Task: estimate the HSE06 result for M'-type YTaO4 (remark: without LO-TO splitting).
Answer: highest Γ-point phonon frequency 827 cm^-1
In experiments on it, the highest zone-centre phonon is 818 cm⁻¹ (M' (modified monoclinic), powder, Raman-active modes only, Raman spectroscopy).

Q: What does r2SCAN give for calcium ferrite-type MgAl2O4 (Pnma, #62) (remark: without LO-TO splitting)?
A: The highest Γ-point phonon frequency is 862 cm^-1.
In experiments on MgAl2O4 (cubic spinel, Fd-3m), the highest zone-centre phonon is 768 cm⁻¹ (single crystal, confocal Raman).

Q: What does HSEsol give for ordered Cs1.75Li0.25PtBr2Cl4 (Cmm2, #35) (remark: without LO-TO splitting)?
A: The highest Γ-point phonon frequency is 347 cm^-1.

Q: What does r2SCAN give for rutile GeO2 (P42/mnm, #136) (remark: without LO-TO splitting)?
A: The highest Γ-point phonon frequency is 849 cm^-1.
In the lab, GeO2 (P42/mnm) shows a highest zone-centre phonon of 873 cm⁻¹ (rutile-type, 300 K, micro-Raman spectroscopy).

Q: What does r2SCAN give for CeTi7O16 (Cm, #8) (remark: without LO-TO splitting)?
A: The highest Γ-point phonon frequency is 969 cm^-1.

Task: estimate the r2SCAN result for Hf2B2O7 (Pnma, #62) (remark: without LO-TO splitting).
Answer: highest Γ-point phonon frequency 1122 cm^-1

Task: estimate the r2SCAN result for BaPaTaO6 (Pna21) (remark: without LO-TO splitting).
Answer: highest Γ-point phonon frequency 836 cm^-1

Task: estimate the r2SCAN result for Y2Te2O7 (P2/c, #13) (remark: without LO-TO splitting).
Answer: highest Γ-point phonon frequency 792 cm^-1